DFT results

* AsGa₄NSb₂ (space group #160): DFT (LDA) volume 22.0 Å³/atom
* silver sulfide iodide (space group #146): PBE+D3(BJ) volume 22.6 Å³/atom [experimental value: volume = 23.27 Å³/atom (diffraction)]